[HSE06@PBE] Ca3PSb in Pmm2, -1.5% biaxial strain in the (010) plane: computed smallest direct gap = 0.840 eV
[PBE] GeSe, sheet, +0.8% biaxial strain in its plane: computed smallest direct gap = 0.989 eV
[PBEsol+SOC] SnO2 in P42/nmc, no. 137: computed smallest direct gap = 1.144 eV [measured: SnO2 (rutile, P42/mnm): band gap = 3.5 eV]
[PBE] Mg4HfSiO8 in C2/m, +2% uniaxial strain along [010], other dimensions held: computed smallest direct gap = 3.353 eV
[HSE03] HfSnS2Se2 in P3m1, no. 156: computed smallest direct gap = 1.775 eV
[HSE06] Ba2TiSnO6 in P4/mmm, no. 123, +1.5% uniaxial deformation along [110]: computed smallest direct gap = 3.339 eV
[HSE06@PBE] β-Si3N4, at 4 GPa: computed smallest direct gap = 6.093 eV [measured: Si3N4 (cubic spinel, Fd-3m) at ambient pressure: band gap = 4.8 eV (powder, soft X-ray absorption and emission spectroscopy)]
[HSE06@PBE] MgCdCl4, 2D slab, -1% in-plane uniaxial strain perpendicular to the shortest lattice vector: computed smallest direct gap = 5.803 eV
[r²SCAN] Al6PAs3Sb2 in P3m1, no. 156, at 4 GPa: computed smallest direct gap = 0.942 eV
[r2SCANh] Pd3Nb2Se8 in Pbam, no. 55: computed smallest direct gap = 1.224 eV
[GW (G0W0 from PBE)] Li2ZrTeO6 in R3, no. 146: computed smallest direct gap = 5.645 eV
[HSE06@PBE] CsAgO in I4/mmm, started as I4/m: computed smallest direct gap = 2.904 eV